With rev-vdW-DF2, we obtain for SbB₃N₄ [Pmm2, #25] a volume of 13.3 Å³/atom.
With PET-OMat-S (machine-learned potential), we obtain for BaSrO₂ [R3̄m, #166] (-3.6% biaxial strain in the (11-20) plane) a volume of 18.9 Å³/atom.
Calculations on WTi₃O₈ [C2/m, #12] (+2% biaxial strain in the (001) plane) with DFT-PBEsol (remark: doubtful) yield a volume of 10.8 Å³/atom.
With DFT-PBEsol, we obtain for ZrTaSi₂ [P2₁/m, #11] (-0.8% uniaxial strain along [001]) a volume of 16.0 Å³/atom.
With r²SCAN+D4, we obtain for trigonal Se [P3₂21, #154] (-1.6% biaxial strain in the (10-10) plane) a volume of 27.2 Å³/atom. Experiment gives unstrained Se (P3121) a volume of 26.10 Å³/atom (diffraction).
With DFT-r2SCAN, we obtain for beta-MoSi₂ [P6₂22, #180] a volume of 13.3 Å³/atom. In experiments on MoSi2 (I4/mmm), the volume is 13.42 Å³/atom (diffraction).
Calculations on Zr₃HfO₈ [Amm2, #38] with DFT-PBE yield a volume of 11.5 Å³/atom.
Calculations on MnFeCoNi₅ [Pmmm, #47] with SevenNet-0 (machine-learned potential) yield a volume of 11.1 Å³/atom.
With DFT-PBE, we obtain for SnSi₅C₆ [P3m1, #156] (at 1.5 GPa) a volume of 11.5 Å³/atom.
With DFT-PBE, we obtain for Sr₂In₂GaPb [P3m1, #156] a volume of 31.6 Å³/atom.
Calculations on AlGa2P2As [I-4m2] with PET-OMAD-S (machine-learned potential) yield a volume of 21.1 Å³/atom.
Calculations on Ti₂RuCu [P4mm, #99] with PET-OMat-S (machine-learned potential) yield a volume of 14.6 Å³/atom.
Calculations on MgO [P4/mmm] with rev-vdW-DF2 yield a volume of 16.1 Å³/atom. In experiments on MgO (Fm-3m), the volume is 9.34 Å³/atom (diffraction).
With PET-OMat-S (machine-learned potential), we obtain for CdZn2S2Te [P3m1] (+1% biaxial strain in the (11-20) plane) a volume of 25.3 Å³/atom.
With DFT-PBEsol, we obtain for Si3CGe2 [P3m1] (-0.5% biaxial strain in the (10-10) plane) a volume of 17.2 Å³/atom.
Calculations on MnFeNi2 [Pmmm] (-1% biaxial strain in the (100) plane) with MEAM (force field) yield a volume of 11.5 Å³/atom.